{"formula": "Rb4Y2CdHfO8", "sg": "Cmce", "xc": "r2SCAN+rVV10", "V/N [Å³/atom]": 16.1}
{"formula": "magnesium metasilicate ilmenite", "xc": "HSE06+D3", "V/N [Å³/atom]": 8.5, "experiment": "volume = 8.75 Å³/atom (diffraction)"}